Computed values

Within r2SCAN+rVV10, BiSnO2Br (I4mm) is found to have a volume per atom of 19.8 A^3/atom.
Sc4Bi3Se (scandium bismuth selenide) (Cmmm, #65) was studied in r2SCAN, where its volume per atom equals 25.4 A^3/atom.
Zr4CN (Imma) was studied in r2SCAN, where its volume per atom equals 16.9 A^3/atom.
Within r2SCAN, KCaBr3 (potassium calcium bromide) (Cmcm, #63) is found to have a volume per atom of 32.3 A^3/atom.
Within r2SCAN, Sr12Si12CO36 (P1, #1) (NM calculation) is found to have a volume per atom of 14.9 A^3/atom.
Mg2VO4 (I4/mmm) was studied in r2SCAN+U, where its volume per atom equals 10.7 A^3/atom.
Within r2SCAN, Cu6Al5 (Cm) is found to have a volume per atom of 13.3 A^3/atom.
Within r2SCAN+rVV10, Cd3BeS4 (cadmium beryllium sulfide) (Pmn21, #31) is found to have a volume per atom of 21.8 A^3/atom.
Within r2SCAN, Nb3Pd (Pm-3n) is found to have a volume per atom of 17.3 A^3/atom.
TaNi6Ga (P4/mmm) was studied in PBEsol, where its volume per atom equals 11.4 A^3/atom.
barite-type BaMnO4 was studied in r2SCAN, where its volume per atom equals 15.2 A^3/atom. In experiments on it, the volume is 15.10 Å³/atom (diffraction).
Cu8Au2Si (copper gold silicide) (C2/m, #12) was studied in r2SCAN, where its volume per atom equals 12.7 A^3/atom.